At the LDA level, the (11-20) surface of rhombohedral PbCdTe2 in R-3m (thickness t = 6.6 Å) shows an average DOS within approximately ±0.2 eV of the Fermi level of 0.291 states/eV per atom.
According to PBE, monoclinic Ba2LaNbO6 in C2/m has a unit cell dimension a of 10.61 angstrom, a lattice parameter b of 6.138 angstrom and a unit-cell edge length c of 6.205 angstrom.
At the PBE level, Ge7C in P-43m shows an empirically estimated Vickers hardness of 7.395 GPa, a vL (polycrystal) of 5.111 km/s, a shear sound speed (polycrystalline) of 3.054 km/s and a Debye temperature ΘD from the average sound velocity of 367.2 K.
At the PBE level, an atomically thin sheet of ordered FeS0.5Te0.5 (remark: doubtful) shows a theoretical bandgap energy of 0.00 eV.
Experimentally, GaAlO3 (alloy, R-3c) has a band gap of 6.45 eV (film, XPS energy-loss onset). At the HSE06@PBE level, β-GaAlO3 shows a theoretical direct gap Eg,dir of 5.133 eV.
According to PBEsol, Pt2SSe3 in Cm has a V/N of 19.2 A^3/atom.
At the rev-vdW-DF2 level, the (100) surface of t-HfO2 (thickness t = 8.9 Å) (remark: doubtful: it includes the strain energy of another functional's geometry) shows an E_surf of 1.80 J m⁻².
At the PET-OMat-S (machine-learned potential) level, SrAl2Ga2 in I4/mmm shows a V/N of 21.4 A^3/atom.
According to BLYP, rhombohedral CoNi3Si4 in R3 has an average DOS within approximately ±0.4 eV of the Fermi level of 0.347 states/eV per atom.
At the LDA level, neutral V_Zn in orthorhombic Cd2Zn2SeTe3 in Pmm2 (32-atom cell, μi = μi(pure element)) (remark: doubtful: it includes the strain energy of another functional's geometry) shows a ΔEf of 2.71 eV.
According to PBE, a (001) film of NaHg (about 8 Å thick, with Pb for the outermost Hg) has a work function of 3.36 eV.
At the PBEsol level, the (111) surface of fluorite-type PtSn2 (thickness t = 7.4 Å) shows an E_surf of 0.65 J m⁻².